Simulation summary

1. TaW2Mo2C5 (P3m1): r2SCAN meta-GGA lattice constant a 2.934 Å, length of lattice vector c 14.20 Å
2. SnO (Pmn2_1), free-standing 2D crystal, 1 layer: PBE+D3 theoretical bandgap 2.42 eV; vs experiment: SnO (P4/nmm): optical gap = 4.2 eV (nanostructure, 1 layer, electron energy-loss onset)
3. HfTi2GeO8 (Pmmm), neutral vacant Ti site (site 2 of 2), 36-atom cell: GGA-PBEsol (remark: doubtful: the moment doesn't fit the electron count, so bands are partly filled on this k-mesh) net magnetic moment of the simulation cell (spin only) 3.772 μ_B, largest atomic spin magnetic moment 0.288 μ_B
4. HfTi5C3N3 (Pm): GGA-PBEsol density of electronic states g(E) within roughly 0.4 eV on either side of the Fermi level 0.313 states/eV per atom
5. BiSbSeTe2 (P2/m): PET-OMat-S+D3(BJ) (machine-learned potential) isotropic shear modulus μ (Hill approximation) 17.05 GPa, VRH-averaged elastic modulus E 44.06 GPa, isotropic Poisson ratio (VRH) 0.292
6. GaAl3PSb3 (Pm): r2SCAN meta-GGA mean separation ⟨d⟩ between antimony and its 4 closest neighbors 2.649 Å
7. Ni2GeSi (P2_1/m), (010) face, 5.0 Å film: DFT-LDA mean nearest-neighbor separation 2.241 Å, slab thickness d between the centres of the outermost atoms 3.420 Å, shortest nearest-neighbor distance 2.215 Å
8. MoSeS (P-3m1), neutral vacant Mo site (next to 6 Se), 36-atom cell, from the pure elements: MACE-MPA-0+D3(BJ) (machine-learned potential) formation energy E_f 3.78 eV
9. GaP, (110) face, 9.6 Å film: GGA-PBEsol surface energy γ 0.89 J/m^2; vs experiment: surface energy = 1.5 J/m² (single crystal, (110) face, indentation bend fracture)
10. NaI, (110) film, about 11 Å thick: PBE+D3(BJ) EA 2.35 eV
11. NbSi5C3Ge3 (P3m1), N substituting for C (site 3 of 3), 16.7% N: GGA-PBE lattice constant a 3.514 Å, length of lattice vector c 18.10 Å, mean dopant–neighbour distance over the 4 closest atoms 2.007 Å, volume change per atom 0.963 %
12. calcite-type InBO3, neutral vacant O site, 40-atom cell: HSE06@PBE theoretical max. energy gap near E_F 3.029 eV, theoretical ε(lowest unoccupied) − ε(highest occupied) 3.029 eV; vs experiment: undoped InBO3 (calcite type, R-3c): band gap = 5.3 eV (powder)
13. hexagonal GeSb4Te7 (P-3m1), neutral Sb-on-Te antisite (site 2 of 4), 36-atom cell, from the pure elements: rev-vdW-DF2 formation energy E_f 0.45 eV
14. monoclinic ZrO2 (P2_1/c): DFT-LDA volume per atom 11.4 Å³/atom; vs experiment: volume = 11.72 Å³/atom (diffraction)
15. AgInSe2 (P3m1): DFT-LDA density of electronic states g(E) within roughly 0.2 eV on either side of the Fermi level 0.187 states/eV per atom, isotropic shear modulus μ (Hill approximation) 10.78 GPa, VRH-averaged elastic modulus E 30.42 GPa, c11 73.69 GPa, c12 56.23 GPa, c13 42.00 GPa
16. AgPS3 (C2/m), (110) face, 5.7 Å film: GGA-PBE VBM depth below vacuum 5.69 eV
17. Cd2Zn4S3Te3 (Cm): PBE+D3 theoretical max. energy gap near E_F 0.741 eV, theoretical ε(lowest unoccupied) − ε(highest occupied) 0.741 eV
18. Al2NP (R3m): GGA-PBE lattice constant a 3.481 Å, length of lattice vector c 17.47 Å
19. HfSSe (P3m1), free-standing 2D crystal, 3 layers: DFT-LDA theoretical minimum direct band gap 1.377 eV
20. SnSb2Te4 (R-3m), free-standing 2D crystal, 1 layer: rev-vdW-DF2 theoretical bandgap 0.66 eV
21. RuIrO4 (Cmmm), P substituting for O (next to 2 Ir and 1 Ru), under -1.5% of biaxial strain in the (100) plane ({110} on the underlying tetragonal axes), 1 in 16: SevenNet-l3i5 (machine-learned potential) substitution energy E_sub 2.55 eV
22. In2GaSb2As (Cm): HSEsol (remark: doubtful: the step to a band edge, which was taken from another method's bands, may not hold here) theoretical bandgap 0.00 eV
23. Ga4AlAs5 (I-4), (100) surface, 9.0 Å film: PBE+D4 (remark: doubtful: it includes the strain energy of another functional's geometry) surface energy γ 1.13 J/m^2
24. rocksalt MgTe, (110) face, 16.7 Å film: r2SCAN meta-GGA VBM depth below vacuum 4.94 eV
25. Ti2CO6 (C222): GGA-PBEsol volume per atom 15.1 Å³/atom
26. Al4PAs2Sb (P-42m): r2SCAN meta-GGA hole effective mass (harmonic mean over directions) 0.260 m_e, isotropic shear modulus μ (Hill approximation) 42.50 GPa, VRH-averaged elastic modulus E 106.7 GPa, c11 111.7 GPa, c12 52.90 GPa, c13 53.06 GPa
27. InGaP2 (P3m1), (11-20) face, 8.1 Å film: GGA-PBE mean nearest-neighbor separation 2.405 Å, slab thickness d between the centres of the outermost atoms 6.733 Å, shortest nearest-neighbor distance 2.327 Å
28. ScAlO3 (R3c), neutral Sc vacancy, 40-atom cell: r2SCAN meta-GGA net magnetic moment of the simulation cell (spin only) 3 μ_B, largest atomic spin magnetic moment 0.508 μ_B
29. β-InSe, neutral vacant Se site, 32-atom cell, In-rich: r2SCAN+D3(BJ) formation energy E_f 1.41 eV
30. VCoSi (Pnma), (100) surface, 8.9 Å film: GGA-PBEsol WF 4.93 eV
31. SnSi5C6 (Cm), P substituting for C (site 4 of 6), 1 in 12: PET-OMat-S+D3(BJ) (machine-learned potential) substitution energy E_sub 1.47 eV
32. Zn2CdHg3Te6 (Cm): HSEsol (remark: doubtful: it includes the strain energy of another functional's geometry) energy relative to the composition-weighted average of ZnHgTe2 and CdHgTe2 in their Cm forms 6.004 meV per atom